compound & symmetry & system & method & computed band gap E$_{g}$ [eV] & expt. \\
\hline
LuInGa2O6 & R3 & +0.8% biaxial strain in the (0001) plane & PBEsol+D3 & 2.33 & - \\
GeCrTe$_{3}$ & R-3, No. 148 & - & LDA & 0.00 & band gap = 0.6 eV (indirect, approximate) \\
HfGeO4 & P-4m2 & - & HSE06 & 2.42 & - \\
VMoS$_{2}$Se$_{2}$ & P-6m2, No. 187 & +2.4% equibiaxial strain in (0001) & LDA & 0.00 & - \\
ordered In$_{0.5}$Ga$_{0.5}$N & Cm, No. 8 & under uniaxial strain of +1% in the [001] direction & HSE06@PBE & 1.46 & In0.5Ga0.5N (alloy, wurtzite, P63mc): band gap = 1.75 eV (film, 295 K, optical absorption) \\
PtSnS$_{4}$ & P2/m, No. 10 & +1% equibiaxial strain in (100) & PBE0@PBE & 1.79 & - \\
InBN$_{2}$ & P-3m1, No. 164 & - & rSCAN & 0.00 & - \\
PdRuGeSi & P2$_{1}$, No. 4 & - & BLYP & 0.00 & - \\
NiAs-type CrTe & P63/mmc & +2.25% shear strain between [11-20] and [0001] & r²SCAN & 0.00 & unstrained CrTe (B8_1 (NiAs type), P63/mmc): band gap = 0 eV (metallic, no gap) \\
Zn$_{3}$Cd$_{2}$MgO$_{6}$ & Cm, No. 8 & - & PBEsol+D3(BJ) & 0.47 & - \\
MnOF & Pnma, No. 62 & -1.5% equibiaxial strain in (100) & rev-vdW-DF2 & 0.00 & - \\
GaIn$_{2}$Sb$_{3}$ & I-4m2, No. 119 & - & revPBE+D3(BJ) & 0.00 & - \\
Au$_{2}$Na$_{4}$SbAs & Amm2, No. 38 & - & PBEsol+D3(BJ) & 0.30 & - \\
ZrNbO$_{4}$ & Pmn2$_{1}$, No. 31 & - & r²SCAN & 0.00 & - \\
ordered WSe$_{1.5}$S$_{0.5}$ & - & two-dimensional structure, uniaxial Δa/a$_{0}$ = +3%, with a the shortest lattice vector & GGA-PBEsol & 1.44 & - \\
PtTi$_{3}$Si$_{4}$ & Pm, No. 6 & uniaxial ε_[001] = -4.5%, ε$_{⊥}$ = 0 & GGA-PBEsol & 0.00 & - \\
Zn$_{3}$BeS$_{4}$ & P3m1, No. 156 & +2% equibiaxial strain in (11-20) & SCAN & 2.85 & - \\
Ti$_{2}$SiO$_{6}$ & C2, No. 5 & under uniaxial strain of -3% in the [001] direction & GGA-PBEsol & 3.74 & - \\
MnCo & P-6m2, No. 187 & - & LAK & 0.00 & - \\
Al4NPAs2 & R3m & - & GGA-PBEsol & 0.00 & - \\
ordered ZnSe$_{0.25}$Te$_{0.75}$ & P3m1, No. 156 & - & HSEsol & 1.40 & - \\
InAlP2 & P3m1 & +1% biaxial strain in the (11-20) plane & GW (G0W0 from PBE) & 1.99 & Al0.5In0.5P (alloy, F-43m): smallest direct gap = 2.61 eV (film, 6e+17 carriers per cm³, p-type cladding layer in laser structure, photoreflectance) \\
Cd$_{5}$ZnTe$_{6}$ & P31m, No. 157 & - & GGA-PBEsol & 0.77 & - \\
β-Ge3N4 & P63/m & +2.4% uniaxial strain along [0001], other dimensions held & HSE06@PBE & 2.99 & - \\
AlGaO$_{3}$ & R3, No. 146 & +1% equibiaxial strain in (0001) & LAK & 4.73 & AlGaO3 (alloy, R-3c): band gap = 6.45 eV (film, XPS energy-loss onset) \\
ordered Ge$_{0.5}$Si$_{0.5}$O$_{2}$ & C222$_{1}$, No. 20 & +3% equibiaxial strain in (001) & GGA-PBEsol & 4.28 & - \\
GaPSe$_{4}$ & I-4, No. 82 & - & GLLB-SC & 2.74 & - \\
HfSnSSe3 & P3m1 & -3% biaxial strain in the (0001) plane & LDA & 0.00 & - \\
Mg$_{3}$CdS$_{3}$Te & P3m1, No. 156 & +1% equibiaxial strain in (0001) & HSE06@PBE & 1.81 & - \\
ordered PtSe$_{1.5}$Te$_{0.5}$ & P-3m1, No. 164 & +2% equibiaxial strain in (0001) & LDA & 0.00 & - \\
Mo$_{2}$Ba$_{3}$O$_{7}$ & I4/mmm, No. 139 & -1% equibiaxial strain in (110) & vdW-DF-cx & 0.00 & - \\
ordered GaP$_{0.5}$As$_{0.5}$ & Cm, No. 8 & under uniaxial strain of -1.5% in the [100] direction & WC & 0.83 & unstrained GaP0.5As0.5 (alloy, F-43m): band gap = 2.0 eV (300 K) \\